Calculated properties

compound	symmetry	method	volume per atom [A^3/atom]	experiment
In₂SeS₂	I4₁md	DFT-r2SCAN	31.2	-
CsCl-type YRh	-	DFT-r2SCAN	19.9	volume = 19.77 Å³/atom (diffraction)